First-principles data

## W5Si3-type V₅Si₃
r2SCAN results
mean atomic volume: 12.8 Å³/atom
experiment: volume 13.21 Å³/atom (diffraction)

## Ta₂CSb₂ [P-3m1]
r2SCAN results
mean atomic volume: 19.7 Å³/atom